Simulation summary

Formula	Symmetry	System	lab value	Method	Remark	Highest optical phonon frequency at Γ [cm^-1]
graphite (C)	No. 194	shear strain of +1.12% between the [1-100] and [11-20] directions	unstrained C (graphite, P63/mmc): highest zone-centre phonon 1588 cm⁻¹ (E1u infrared-active mode, infrared spectroscopy)	rVV10	without LO-TO splitting	1560
LiScF4	No. 166	keeping the LiGaF4 lattice	-	SevenNet-0 (machine-learned potential)	without LO-TO splitting	535
hexagonal GaN	-	-1.5% strain applied along the [0001] axis	unstrained GaN (P63mc): highest zone-centre phonon 692 cm⁻¹ (300 K, inelastic x-ray scattering)	DFT (PBEsol)	without LO-TO splitting	693
GeSb2S2Te2	R3m	+3% biaxial strain in the (0001) plane	-	rVV10	without LO-TO splitting	208
La3Y3TaNbS14	No. 1	-	-	MACE-MPA-0 (machine-learned potential)	without LO-TO splitting	422
B4N3P	No. 25	-	-	PBE+D3(BJ)	without LO-TO splitting	1531
cubic SbK3	Fm-3m	-	-	PBE+D4	without LO-TO splitting	114
PbSrTi2O6	Fm-3m	-	-	MACE-MPA-0+D3(BJ) (machine-learned potential)	without LO-TO splitting	804
B1 RbF	-	biaxially strained by -2% in the (110) plane	unstrained RbF (Fm-3m): highest zone-centre phonon 156 cm⁻¹ (far-infrared reflection)	RPBE+D3	without LO-TO splitting	157
Mn3Cu3CdAl5	No. 99	-	-	MACE-MPA-0 (machine-learned potential)	without LO-TO splitting	301
CrIr3	No. 221	-	-	DFT (LDA)	without LO-TO splitting	192
rocksalt YAs	No. 225	keeping the YP lattice	-	SevenNet-l3i5 (machine-learned potential)	without LO-TO splitting	192